Calculated properties

DFT (r2SCAN) predicts that B2 CoFe in Pm$\bar{3}$m ((111) plane strained biaxially by -1%) (remark: without LO-TO splitting) has a highest-frequency Γ mode without LO–TO splitting of 291 1/cm.

PET-OMAD-S (machine-learned potential) gives monoclinic zirconia a mean atomic volume of 12 Å³/atom. Experimentally, it has a volume of 11.74 Å³/atom (diffraction).

DFT (PBEsol) gives AgPt$_{5}$ in C2/m a mean atomic volume of 15 Å³/atom.

r²SCAN+SOC gives Ti4InC2P in P-6m2 a computed energy gap of 0.0 eV.